Q: What does PET-OMat-S+D3(BJ) (machine-learned potential) give for Hf3Si3N8 in Imm2?
A: The enthalpy of formation is -1.23 eV per atom.

Task: estimate the DFT (r2SCAN) result for Sr2CaMoO6 in Fm-3m, no. 225.
Answer: enthalpy of formation -2.91 eV per atom

Task: estimate the DFT (r2SCAN) result for Ru3Al4 in Cm, no. 8 (remark: doubtful: it includes the strain energy of another functional's geometry).
Answer: enthalpy of formation -0.46 eV per atom

Q: What does WC give for Ge2Sb2Se5 in Cm, no. 8?
A: The enthalpy of formation is -0.25 eV per atom.

Q: What does DFT (LDA) give for FeNiO2 in Imma, no. 74 (remark: doubtful: it includes the strain energy of another functional's geometry)?
A: The enthalpy of formation is -0.91 eV per atom.

Task: estimate the PET-OMat-S (machine-learned potential) result for ordered Pd2Ge0.25Si0.75 in Pm, no. 6.
Answer: enthalpy of formation -0.65 eV per atom

Task: estimate the MACE-MPA-0 (machine-learned potential) result for Mg5CuO6 in P2/m, no. 10.
Answer: enthalpy of formation -2.42 eV per atom

Task: estimate the DFT (PBE) result for ordered PbS0.2Se0.8 in I4/mmm, no. 139.
Answer: enthalpy of formation -0.59 eV per atom

Q: What does DFT (r2SCAN) give for Ru2NiSi6 in I4/mmm, no. 139?
A: The enthalpy of formation is -0.32 eV per atom.

Task: estimate the DFT (PBEsol) result for Ba2Co2OS2F2 in I4/mmm, no. 139.
Answer: enthalpy of formation -1.94 eV per atom

Task: estimate the SCAN result for TiSi4C5 in P3m1, no. 156 (remark: doubtful: it includes the strain energy of another functional's geometry).
Answer: enthalpy of formation -0.27 eV per atom

Q: What does WC give for gamma-Ge3N4 in Fd-3m (remark: doubtful: it includes the strain energy of another functional's geometry)?
A: The enthalpy of formation is -0.10 eV per atom.
As measured, Ge3N4 (phase not stated) has a formation enthalpy of -0.0967 eV/atom (298 K).

Task: estimate the MACE-MPA-0 (machine-learned potential) result for YAlN2 in P3m1, no. 156.
Answer: enthalpy of formation -1.26 eV per atom

Task: estimate the PBE+U result for LiFeVO4 in Cmcm.
Answer: enthalpy of formation -2.22 eV per atom

Q: What does DFT (PBEsol) give for Bh CoPt in P-6m2?
A: The enthalpy of formation is -0.01 eV per atom.
Experiment gives CoPt (P4/mmm) a formation enthalpy of -25 kJ/mol (thermochemical compilation).

Q: What does PBE+U give for Mg9Gd2Os4Zn8 in I-42m?
A: The enthalpy of formation is 0.03 eV per atom.